{"compound": "P₂Zn", "space_group": "#33", "system": "pressure: 20 GPa", "method": "HSE06", "calculated smallest direct gap [eV]": 2.463, "hole mass (harmonic mean over directions) [m_e]": 0.350, "measured": "P2Zn (P21/c) at ambient pressure: hole mass = 4.27 m_e (along a, exciton reflectivity and transmission spectra); P2Zn (P43212) at ambient pressure: smallest direct gap = 2.46 eV (at an unstated temperature)"}
{"compound": "Bi₂CdS₄", "space_group": "#166", "system": "ε_[11̄00] = -1.5%, uniaxial", "method": "HSE06+D3", "calculated smallest direct gap [eV]": 1.697, "energy relative to the unstrained cell [meV/atom]": 1.464, "uniaxial stress, positive in tension [GPa]": -1.205}
{"compound": "C₁₆H₄Cl₄N₄", "space_group": "#2", "system": "(010) in-plane biaxial strain of -0.5%", "method": "PBEsol0", "calculated smallest direct gap [eV]": 3.000}
{"compound": "F₃P", "space_group": "#40", "system": "pressure: 4 GPa", "method": "GW (G₀W₀@r²SCAN)", "calculated smallest direct gap [eV]": 10.00}
{"compound": "wolframite-type GaO₄Ta", "system": "(010) in-plane biaxial strain of -1%", "method": "HSE06", "calculated smallest direct gap [eV]": 5.483, "energy relative to the unstrained cell [meV/atom]": 2.601, "mean in-plane stress, positive in tension [GPa]": -3.950}
{"compound": "CCl₂F₂", "space_group": "#43", "system": "pressure: 3 GPa", "method": "B1WC", "calculated smallest direct gap [eV]": 7.333}
{"compound": "C2ZnN2", "space_group": "I-42d", "system": "at 8 GPa", "method": "optB88-vdW", "calculated smallest direct gap [eV]": 4.952}
{"compound": "Cs3Ag2I", "space_group": "P4/mmm", "system": "-3% uniaxial strain along [100]", "method": "HSE06", "calculated smallest direct gap [eV]": 1.237, "energy relative to the unstrained cell [meV/atom]": 2.043, "uniaxial stress, positive in tension [GPa]": -0.443}